Be12W (I4/mmm): calculated and measured properties

### Lattice constant a
| source | value | notes |
|---|---|---|
| r²SCAN | 7.195 Å | calculated |
| experiment | 7.22 Å | ThMn12 type, X-ray diffraction |

### Lattice constant c
| source | value | notes |
|---|---|---|
| r²SCAN | 4.194 Å | calculated |
| experiment | 4.216 Å | - |
| experiment | 4.232 Å | - |